DFT results

A neutral As-on-Sb antisite (site 2 of 3) in Ga7AsSb6 (space group Imm2) (28-atom cell, from the pure elements) was studied in r2SCAN+SOC (remark: doubtful: it includes the strain energy of another functional's geometry), where its formation enthalpy equals -0.28 eV.

Neutral Zn_i in La2Pd3ZnGe4 (space group P-4m2, #115) (30-atom cell, from the pure elements) was studied in DFT-r2SCAN, where its formation enthalpy equals 1.92 eV.

CaBiO3 (space group P21/c) was studied in DFT-HSE06, where its atomic volume equals 14.3 Å^3/atom.

Within DFT-r2SCAN, AgAu3Hg4SeS3 (space group P1) (remark: doubtful: it relaxed to a cell whose proportions differ from the given one's by over 8%) is found to have a direction-averaged hole mass mh (harmonic mean) of 0.394 mₑ and a formation energy referenced to the P-1 phases of AgAu3Hg4S4 and AgAu3Hg4Se4 of 1.094 meV per atom.

Within DFT-HSE06, AlGaTe5 (space group I-4) is found to have an arithmetic mean of the Voigt and Reuss shear moduli of 16.68 GPa, a Young's modulus (Voigt–Reuss–Hill average) of 36.98 GPa, a formation energy referenced to the I4/m phases of Ga2Te5 and Al2Te5 of 0.855 meV per atom, a polycrystalline Poisson's ratio ν (Hill average) of 0.109, a vL (polycrystal) of 2.665 km/s and a shear sound speed (polycrystalline) of 1.766 km/s.

Within r2SCAN+SOC, neutral Va_V (site 1 of 2) in TiV5Sb2 (space group P-4m2, #115) (32-atom cell) is found to have a density of states N(E) averaged over approximately EF ± 0.4 eV of 0.955 states/eV per atom.

Within TPSS, tetragonal PbTiO3 (space group P4mm, #99) is found to have an atomic volume of 12.5 Å^3/atom. As measured, it has a volume of 12.62 Å³/atom (298 K, diffraction).

Within DFT-PBEsol, the (010) surface of BaLa5Sb6 (space group C2/m) (6.9 Å film) is found to have a density of states N(E) averaged over approximately EF ± 0.2 eV of 0.783 states/eV per atom.

Bi substituting for Sc in CrB-type ScSi (space group Cmcm) (12.5% Bi) was studied in rMS-RPBEl, where its density of states N(E) averaged over approximately EF ± 0.4 eV equals 0.481 states/eV per atom.

Within DFT-HSE06, the (100) surface of BaPtAuBiSb (space group P21/m) (9.8 Å film) is found to have a vacuum work function of 3.76 eV.

Mo substituting for Hf in HfNb2P (space group Cmcm) (1 in 6) was studied in DFT-HSE06, where its density of states N(E) averaged over approximately EF ± 0.4 eV equals 0.319 states/eV per atom.

The (110) facet of Mg3ZrPt2 (space group Pmc21, #26) (11.2 Å film) was studied in r2SCAN+SOC, where its calculated band-gap energy equals 0.00 eV.

Within DFT-PBEsol, Fe substituting for Cu in TiCuAl4 (space group I4/mmm) (1 in 4) is found to have an a of 6.333 Å, a lattice parameter c of 5.420 Å, an average bond length at the dopant site (10 nearest neighbors) of 2.601 Å and a lattice volume change on a per-atom basis of -0.636 %.

Sb_Se (3-fold site) in Bi2Se3O10 (space group C2/c, #15) (1 in 6) was studied in DD-RSH-CAM, where its calculated gap between the highest occupied and lowest unoccupied levels equals 2.610 eV, its net μ_spin per cell equals 1 μB and its largest local spin magnetic moment μ_spin equals 0.169 μB.

Within DFT-PBEsol, TaMnNi6 (space group P4/mmm, #123) is found to have a net magnetic moment μ of 0.54 μ_B/atom.

Within DFT-PBEsol, Ta4W3Mo4 (space group C2/m) (remark: without LO-TO splitting) is found to have a maximum zone-center phonon frequency (no LO-TO splitting) of 236 1/cm.

Within DFT-r2SCAN, Tl_Hg (site 1 of 2) in Cd5Hg3Te8 (space group Fmm2, #42) (1 in 6) is found to have an a of 9.380 Å, a cell parameter along the b axis of 18.62 Å, a lattice parameter c of 13.13 Å, an average bond length at the dopant site (4 nearest neighbors) of 3.032 Å and a lattice volume change on a per-atom basis of 1.274 %.

Neutral Al_P (site 3 of 3) in Ga6AlP3As4 (space group Imm2, #44) (28-atom cell, from the pure elements) was studied in DFT (LDA) (remark: doubtful: it includes the strain energy of another functional's geometry), where its formation enthalpy equals 2.51 eV.

Within DFT-r2SCAN, Ta5W4Zn (space group P4/mmm) is found to have an atomic volume of 16.7 Å^3/atom.

GeSi7 (space group P-4m2, #115) was studied in PBEsol0, where its calculated width of the largest electronic gap close to EF equals 1.690 eV and its calculated gap between the highest occupied and lowest unoccupied levels equals 1.690 eV.

Within DFT-HSE06, the (110) facet of Ba2Cd (space group I4/mmm, #139) (14.8 Å film) (remark: doubtful: it includes the strain energy of another functional's geometry) is found to have a surface formation energy of 0.37 J/m2.

Within PBEsol+DMFT, Sc_Ca in CaTi2O4 (space group Cmcm, #63) (1 in 6) is found to have a long-time d-shell moment in the paramagnet (maximum over sites) of 0.520 μB and a largest instantaneous d-shell magnetic moment of 1.469 μB.

The (10-11) facet of RuIr4 (space group R-3m, #166) (7.0 Å film) was studied in DFT-r2SCAN, where its surface formation energy equals 3.06 J/m2.

Sr3SnGe2F18 (space group Immm, #71) was studied in DFT-PBEsol, where its ΔEf equals -3.08 eV atom⁻¹.

The (001) facet of FePtNi (space group C2, #5) (10.6 Å film) was studied in vdW-DF-cx, where its density of states N(E) averaged over approximately EF ± 0.2 eV equals 0.958 states/eV per atom, its electron spin polarization in an energy window around EF equals -54.61 % and its largest local spin magnetic moment μ_spin equals 3.122 μB.

The (11-20) surface of Ti2SnN (space group P63/mmc) (7.8 Å film) was studied in DFT-r2SCAN, where its vacuum work function equals 3.68 eV.

Within PET-OMat-S (machine-learned potential), RbGdSe2 (space group R-3m) is found to have an atomic volume of 31.9 Å^3/atom. Experiment gives RbGdSe2 (R-3m) a volume of 30.84 Å³/atom (153 K, diffraction).

Within DFT-PBEsol, the (001) facet of Co8Ga (space group I4/mmm, #139) (3.5 Å film) is found to have a nearest-neighbor distance averaged over all atoms of 2.353 Å, a slab thickness d between the centres of the outermost atoms of 2.334 Å and a separation of the closest pair of atoms of 2.332 Å.

Ag_Pd in Sc4Ru3Pd (space group P4/mmm, #123) (1 in 4) was studied in DFT-PBEsol, where its substitutional energy equals 1.14 eV.

Within r2SCAN+D3(BJ)-ATM+SOC, a neutral Se vacancy (site 2 of 3) in Ca4MgSe5 (space group R-3m) (40-atom cell, from the pure elements) (remark: doubtful: it includes the strain energy of another functional's geometry) is found to have a formation enthalpy of 5.29 eV.

Within DFT-r2SCAN, PdFe4Ni2 (space group P-1, #2) is found to have a density of states N(E) averaged over approximately EF ± 0.4 eV of 0.697 states/eV per atom, an electron spin polarization in an energy window around EF of -62.56 % and a largest local spin magnetic moment μ_spin of 3.047 μB.

Within PBEsol+DMFT, the (010) facet of Sr2FeO3 (space group Immm, #71) (7.6 Å film) is found to have a long-time d-shell moment in the paramagnet (maximum over sites) of 3.821 μB and a largest instantaneous d-shell magnetic moment of 3.869 μB.